Compound, Symmetry, Case, observed, Method, Remark, Result
Na₂Sc₂SeTe₃, C2, in the unit cell of Na₂Ga₂SeTe₃, -, DFT (LDA), -, calculated band gap 1.89 eV
Y₄PdZn, P4/mmm, -, -, DFT-PBEsol, -, elastic constant C33 76.18 GPa; elastic constant C44 34.08 GPa; Poisson's ratio (Hill average) 0.282; longitudinal speed of sound in a polycrystal 4.068 km/s; transverse speed of sound in a polycrystal 2.243 km/s; elastic Debye temperature 254.8 K
Rh2CuAl, P4/mmm, -, -, PBEsol+SOC, -, density of states within about 0.2 eV of the Fermi level 0.997 states/eV per atom
D022 TaNi₃, I4/mmm, under biaxial strain of -2.4% in the (100) plane, -, DFT-HSE06, -, lowest optical phonon at the zone centre (negative if imaginary) 175.8 cm⁻¹
lithiowodginite (LiTa₃O₈), -, -, -, rev-vdW-DF2, doubtful: it includes the strain energy of another functional's geometry, formation energy -2.98 eV per atom
Rb₂Cs₂Zn₄AsP₃, Cm, -, -, DFT-PBEsol, -, hole mass (harmonic mean over directions) 0.162 m_e; shear modulus (Hill average) 25.71 GPa; Young's modulus (Hill average) 62.82 GPa; highest zone-centre vibration of the computed cell 333.9 cm⁻¹; energy of mixing from RbCsZn2P2 and RbCsZn2As2 in the P-3m1 structure 2.825 meV/atom; Poisson's ratio (Hill average) 0.222
NbNi, Cmcm, -, -, DFT (LDA), -, density of states within about 0.2 eV of the Fermi level 1.098 states/eV per atom; mean Fermi velocity 2.746 10⁵ m/s
ZrNi₄In, F4̄3m, -, -, DFT-r2SCAN, -, volume 13.5 Å³ per atom
TaWS4, P1, -, -, DFT-r2SCAN, -, density of states within about 0.4 eV of the Fermi level 0.398 states/eV per atom
AlPt, P4/mmm, -, "AlPt (P213): band gap 0 eV (a metal, no gap)", DFT-HSE06, -, calculated band gap 0.00 eV
Ca2La4CoNi3, Cm, +2% biaxial strain in the (001) plane, -, HSE12s, -, volume 27.3 Å³ per atom
SrTiO₃, R3̄, under biaxial strain of -1.5% in the (101̄0) plane, "unstrained SrTiO3 (perovskite, Pm-3m): band gap 3.3 eV", rSCAN, -, calculated band gap 4.07 eV